| Formula | Symmetry | Case | Method | Result | measured |
|---|---|---|---|---|---|
| Li₂Pd | P3̄m1 | - | r²SCAN | mean atomic volume 14 Å^3/atom | Li2Pd (P6/mmm): volume = 14.02 Å³/atom (diffraction) |
| Li4CeSn2 | R-3m | temperature: 300 | a constant relaxation time in LDA with spin-orbit coupling | thermopower of the undoped material at 300 K 253 uV/K | - |
| Cr4AlB4 | Immm | - | r2SCAN, from the optical spectrum | intraband plasma frequency 2.66 eV | - |
| PdSnS | P2₁3 | - | r²SCAN | formation energy -0.5 eV atom⁻¹ | - |
| Zr₅Sb₃ | P6₃/mcm | - | r²SCAN | mean atomic volume 23 Å^3/atom | - |
| BaGeSi | P3m1 | - | linear response in PBEsol | electron-phonon mass enhancement parameter λ 0.28 | - |
| Cd3IBr5 | Pmn21 | - | HSE06+D3 | calculated band gap Eg 2.8 eV | - |
| IrTe | P63/mmc | - | r2SCAN+rVV10 | net magnetization 0.0 μ_B/atom | - |